## LiSr₂NS (P4/mmm)
PBEsol results
elastic tensor component C33: 110.8 GPa
elastic tensor component C44: 26.88 GPa
ν_VRH: 0.215
polycrystalline longitudinal sound velocity: 5.429 km s⁻¹
vt (polycrystal): 3.273 km s⁻¹
Debye temperature derived from elastic moduli: 396.2 K

## NbMo₂C₂N (Amm2)
HISS results
minimum optical phonon frequency ω_min at the Γ point (imaginary modes negative): 267.3 cm^-1

## ordered Ge₀.₇₅Sn₀.₂₅S₀.₅Se₀.₅ (Cmmm)
PET-MAD-S 1.6 (machine-learned potential) results
B0: 56 GPa

## ScPdCuGe₂ (I4̄m2), (001)-plane biaxial strain: -2.4%
HSE06 results
minimum optical phonon frequency ω_min at the Γ point (imaginary modes negative): 94.70 cm^-1

## scheelite-type ZrGeO₄, (100)-plane biaxial strain: +1.6%
PBEsol results
atomic volume: 10.6 Å^3/atom
measured: unstrained ZrGeO4 (I41/a): volume = 10.41 Å³/atom (diffraction)

## PS (C2/c), at 3 GPa
PET-MAD-S 1.6+D3(BJ) (machine-learned potential) results
remark: without LO-TO splitting
ω_max(Γ): 466 cm^-1

## TaNb2MoCo2 (Fmm2)
rVV10 results
atomic volume: 15.6 Å^3/atom

## YMnIr₂Al (I4̄m2)
AM05 results
remark: not the ground state
magnetization M: 0.71 μ_B/atom

## InGeTe₂ (R3̄m), -1% axial strain in the [11̄00] direction
LDA results
near-Fermi-level density of states (DOS, window half-width ≈ 0.2 eV): 0.399 states/eV per atom
avg. Fermi velocity vF: 7.715 10⁵ m/s
strain energy Es: 0.403 meV per atom
uniaxial stress σ (positive in tension): -0.511 GPa

## Cs2HfBr6 (R-3m)
r2SCAN results
formation energy: -2.05 eV per atom
measured: Cs2HfBr6 (Fm-3m): formation enthalpy = -1793 kJ/mol (298 K)

## KIrS₂ (P3̄m1)
HSE06 results
atomic volume: 20.3 Å^3/atom

## Rb₂YbCl₄ (I4/mmm)
PBEsol results
modulus of rigidity (Hill average): 9.87 GPa
Young's modulus (Voigt–Reuss–Hill average): 25.54 GPa
elastic tensor component C11: 50.90 GPa
elastic tensor component C12: 3.96 GPa
elastic tensor component C13: 8.93 GPa

## In4GaAsBi4 (R3m)
BEEF-vdW results
remark: doubtful: it includes the strain energy of another functional's geometry
formation energy: 0.02 eV per atom

## ZnPtAs (F4̄3m)
AM05 results
near-Fermi-level density of states (DOS, window half-width ≈ 0.2 eV): 0.381 states/eV per atom
avg. Fermi velocity vF: 7.776 10⁵ m/s
direction-averaged ωp: 6.132 eV
direction-averaged resistivity scaling figure of merit (ρ0λ): 10.97 10⁻¹⁶ Ω m²

## Rh2In3 (P-3m1), at 16 GPa
vdW-DF-cx results
remark: without LO-TO splitting
ω_max(Γ): 246 cm^-1

## Hf2S3Se (Pm), -2.25% biaxial strain in the (100) plane, other dimensions held
HSE06+D3 results
minimum optical phonon frequency ω_min at the Γ point (imaginary modes negative): 60.78 cm^-1